compound	symmetry	system	method	remark	ionization potential [eV]	measured
Ge2SeTe	P21/m, no. 11	freestanding sheet, number of layers: 2	optPBE-vdW	-	4.4	-
Sn3GeSi2	Cm, no. 8	(010) facet, 4.2 Å thick hydrogen-passivated film	LDA	-	4.9	-
Pd3V2S8	P-3m1, no. 164	freestanding sheet, number of layers: 3	HSE06+D3	-	7.4	-
Cs2LaAgI6	P-3m1, no. 164	(10-10) facet, d_slab = 7.2 Å	GGA-PBEsol	-	5.1	-
Ga3AlN2P2	R3m	(11-20) surface, 5.3 Å film	r²SCAN	-	5.4	-
SrTe3	P-421m, no. 113	(100) facet, d_slab = 11.6 Å	HSE06	-	5.6	-
CaSnN2	R-3m, no. 166	(11-20) facet, d_slab = 13.2 Å	vdW-DF3-opt2	-	4.1	-
α-SnSe	-	freestanding sheet, number of layers: 2	MS2	-	4.5	SnSe (orthorhombic (GeS-type, Pnma)): ionisation energy 4.92 eV ((100) face, XPS secondary cut-off)
MgZn3O4	P21/m	(010) surface, 6.0 Å film	EV93	-	4.4	-
MgSnSi2O6	R3, no. 146	freestanding sheet, number of layers: 3	rev-vdW-DF2	doubtful	3.8	-
Ga2Se3	C2/m, no. 12	freestanding sheet, number of layers: 2	TASK	-	5.5	-
Ag2In2GeO6	C2/m, no. 12	(010) facet, d_slab = 9.5 Å	HISS	-	5.6	-
Rb2ZrCl2I4	C2/m	(001) surface, 19.2 Å film	HSE06	-	6.2	-
Na4TlI5	Immm, no. 71	(010) facet, d_slab = 13.2 Å	HISS+SOC	doubtful: the step to a band edge, which was taken from another method's bands, may not hold here	6.2	-
RbKCd2As2	P-3m1	(11-20) surface, 11.3 Å film	HSE06	-	4.2	-
Na4InBr5	I4/m	(110) surface, 13.5 Å film	HISS+SOC	-	5.1	-